## Ga2Hf8SiGe in P422
DFT-PBEsol results
enthalpy of formation: -0.6 eV/atom

## ZrCu2Na2Se4 in C2/m
SevenNet-0 (machine-learned potential) results
frequency of the lowest Γ-point optical mode (negative values denote imaginary frequencies): 42.17 cm^-1

## SbAsS2F2 in Pmn21
DFT (LDA) results
effective mass of electrons: 0.47 mₑ

## OsRbCsO2F4 in Cm, +3% biaxial strain in the (001) plane, other dimensions held
DFT-PBEsol results
elastic strain energy: 5.475 meV/atom
mean in-plane stress σ∥ (positive = tensile): 1.514 GPa

## CaMgO2 in R-3m
hybrid DFT (HSE06) results
calculated energy band gap: 6.0 eV

## Nb2SrO6 in C2/m
DFT-PBEsol results
remark: without LO-TO splitting
highest optical phonon frequency at Γ: 843 cm^-1

## Y4RuCo in I422
PET-OMat-S (machine-learned potential) results
compression modulus: 68 GPa

## Al2Ga2InSb5 in I-4m2
PET-MAD-S 1.6 (machine-learned potential) results
C44: 33.37 GPa
νH: 0.275
empirically predicted hardness HV: 3.833 GPa
longitudinal wave speed cL in a polycrystal: 4.036 km s⁻¹
polycrystalline transverse sound velocity: 2.249 km s⁻¹
Debye temperature from elastic constants: 239.0 K

## Ga2Au3PtMg4 in C2
r2SCAN+rVV10 results
remark: doubtful: it includes the strain energy of another functional's geometry
mixing enthalpy with respect to Immm Mg2Pt2Ga and Immm Mg2Au2Ga: 0.097 meV/atom

## SrC2-I, -1.5% biaxial strain in the (001) plane
hybrid DFT (HSE06) results
calculated energy band gap: 2.9 eV

## NbTaZr2Ge2 in Immm, -1.5% biaxial strain in the (001) plane
DFT-PBEsol results
remark: without LO-TO splitting
highest optical phonon frequency at Γ: 287 cm^-1

## MgCaSe2 in P4/mmm
DFT-PBEsol results
Debye temperature from elastic constants: 354.4 K

## SrCa2F6 in P-31m
B3LYP+SOC results
calculated direct band gap: 9.051 eV

## AlAuS2 in R-3m, +1% biaxial strain in the (0001) plane
MN15-L results
calculated direct band gap: 2.750 eV

## InSc3N4 in P-43m
hybrid DFT (HSE06) results
calculated energy band gap: 3.5 eV

## K2CsAs in Fm-3m
DFT (r2SCAN) results
volume: 35 Å3/atom

## NiFeF6 in R-3
PET-OMat-S (machine-learned potential) results
remark: without LO-TO splitting
highest optical phonon frequency at Γ: 610 cm^-1

## InAuSn in F-43m, on the lattice of InNiSn
OFR2 results
DOS near EF (about ±0.2 eV): 0.241 states/eV per atom
⟨vF⟩: 11.46 10⁵ m/s

## Cu2MgO4 in Pmna
DFT (r2SCAN) results
effective mass of electrons: 1.22 mₑ

## BaCN2 in R-3m, +1% biaxial strain in the (0001) plane
SCAN+rVV10 results
calculated direct band gap: 3.994 eV

## Al4CuRu3 in P4/mmm
AM05 results
DOS near EF (about ±0.2 eV): 0.355 states/eV per atom

## xenotime YPO4 in I4_1/amd
hybrid DFT (HSE06) results
calculated energy band gap: 7.8 eV
expt.: optical gap = 8.55 eV (powder, 7 K, exciton peak in VUV luminescence excitation spectrum)

## Pt2TiZrSi2 in P-4m2, -1.5% biaxial strain in the (001) plane
DFT-PBEsol results
volume: 17 Å3/atom

## SbP3S2Se4 in Cm
r2SCAN+D3(BJ) results
volume: 23 Å3/atom

## MnCuAs in P4/nmm, -3% biaxial strain in the (001) plane
MS-B86bl results
remark: not the ground state
DOS near EF (about ±0.2 eV): 0.552 states/eV per atom
spin polarisation of the electronic states near the Fermi level: -10.43 %
maximum local spin moment: 3.042 Bohr magnetons
expt.: MnCuAs (tetragonal Cu2Sb type, P4/nmm): ordered moment = 3.6 μB (film, for Mn, 300 K, neutron diffraction)

## SnSiO4 in Cmmm, +3% biaxial strain in the (010) plane, other dimensions held
DD-RSH-CAM results
calculated energy band gap: 4.5 eV

## Ru2CaSiGe in I4mm, on the lattice of CaCo2SiGe
DFT (r2SCAN) results
out-of-plane (c-axis) ρλ product: 13.05 10⁻¹⁶ Ω m²

## Au3Rb2CsSb2 in R-3m
DFT (r2SCAN) results
frequency of the lowest Γ-point optical mode (negative values denote imaginary frequencies): 25.16 cm^-1
mean high-frequency relative permittivity: 7.464
direction-averaged n(0): 2.732

## SiH3I in Pmn2_1, on the lattice of SiH3Br
HSE12s results
calculated energy band gap: 4.7 eV

## CaSr3S3O in P4/mmm
MACE-MPA-0 (machine-learned potential) results
volume: 25 Å3/atom

## In3B3As4Sb2 in P3m1
DFT-PBEsol results
compression modulus: 65 GPa

## trigonal NbLiO3
DFT (LDA) results
calculated direct band gap: 3.579 eV
expt.: smallest direct gap = 3.9 eV (single crystal, 298 K, direct transition)